Crystal	Space group	Case	Functional	Remark	Result	observed
ZrGeSSe₃	Cmc2₁	ultrathin sheet, 1-layer	HSE06+D3	-	nearest-neighbor distance averaged over all atoms 2.396 Å; thickness between the outermost atoms 7.015 Å; unit-cell parameter a 3.680 Å; b-axis lattice constant 10.37 Å	-
TiNb₃C₃	R3m	(112̄0) facet, 6.2 Å thick layer	PBEsol	-	E_surf 3.43 J m⁻²	-
In₂GaPSb₂	I4̄m2	-	PET-MAD-S 1.6 (machine-learned potential)	without LO-TO splitting	top zone-centre optical mode 287 cm⁻¹	-
Ti4RuPd	P4/mmm	(110) surface, 8.6 Å film	OFR2	-	electron work function 4.14 eV	-
Bi₃InSe₆	P2₁/m	S_Se (site 2 of 6), 1 of 24 replaced	HSE06	-	computed largest Eg near the Fermi energy 0.990 eV; computed occupied-unoccupied gap 0.990 eV	Bi1.5In0.5Se3 (alloy, R-3m): band gap = 0.6 eV (film, optical)
Sr₂FeAs₂O₆	C2/m	Oᵢ⁰, 33-atom supercell	PBEsol	-	total spin magnetic moment of the cell 12 μ_B; max. atomic spin moment ms 3.432 μ_B	-
HfZr₂Ag	P4/mmm	(110) facet, 11.1 Å thick layer	SevenNet-0 (machine-learned potential)	-	E_surf 1.38 J m⁻²	-
Ta₄Mo₃	C2/m	(100) facet, 5.1 Å thick layer	PBEsol	-	electron work function 4.29 eV	-
Sn4C2PSe	Amm2	-	PBEsol	-	volume 17.9 Å3/atom	-
Ga₆As₅N	P31m	-	r2SCAN	-	polycrystalline transverse sound velocity 3.103 km s⁻¹; Debye temperature from elastic constants 374.9 K	-
MgMoN2	P63/mmc	Zn substituting for Mo, 1 in 8	PBEsol	doubtful	total spin magnetic moment of the cell 0.336 μ_B; max. atomic spin moment ms 0.035 μ_B	-
NbZn2Al	P4/mmm	neutral N interstitial, 32-atom cell, from the pure elements	PET-OMat-S (machine-learned potential)	-	E_form 0.51 eV	-
Rh₇In	Fm3̄m	Va_Rh⁰ (next to 12 Rh), in the indium-rich limit, using a cell of 32 atoms	r2SCAN+rVV10	-	E_form 2.55 eV	-
Cs₃K₂AgBi₂	C2/m	-	PET-MAD-S 1.6 (machine-learned potential)	-	volume 43.0 Å3/atom	-
Sc₂CoSi₂	P4/mbm	Co_Si⁰, vs. pure elements, 30 atoms/cell	r2SCAN	-	E_form 2.11 eV	-
Sc2CuAl	P4/mmm	Zr substituting for Sc, 12.5% Zr	TASK	-	density of electronic states g(E) within roughly 0.4 eV on either side of the Fermi level 0.577 states/eV per atom	-
Mg₂Ni₃As	P6₃/mmc	-	r2SCAN	-	unit-cell parameter a 4.977 Å; c-axis length 7.479 Å; calculated density 6.202 g/cm^3; nearest-neighbor distance averaged over all atoms 2.498 Å; smallest interatomic separation 2.382 Å	-
FeCo4Al5	P4/mmm	-	LDA	-	density of electronic states g(E) within roughly 0.2 eV on either side of the Fermi level 0.532 states/eV per atom; max. atomic spin moment ms 0.068 μ_B	-
TiNbCAs	P-3m1	neutral C-on-Ti antisite, 32-atom cell, from the pure elements	rev-vdW-DF2	doubtful: it includes the strain energy of another functional's geometry	E_form 6.98 eV	-
KCN₅O₂	Cc	-	SevenNet-l3i5 (machine-learned potential)	-	heat of formation -0.21 eV/atom	-
Pd5Au2Cu	I4/mmm	neutral Cu vacancy, 32-atom cell, from the pure elements	SOGGA	doubtful: it includes the strain energy of another functional's geometry	E_form 1.58 eV	-
tin(IV) selenide	R3̄m	ultrathin sheet, 5 layers thick	MS-PBEl	-	IP 6.05 eV	-
Ca₄BiTe₂Br	I4/mmm	(100) facet, 15.7 Å thick layer	PBEsol	-	IP 4.02 eV	-
AgNb₃O₈	Cm	S_O (site 7 of 8), 6.25% S doping	PBEsol	-	computed largest Eg near the Fermi energy 1.844 eV; computed occupied-unoccupied gap 1.844 eV	-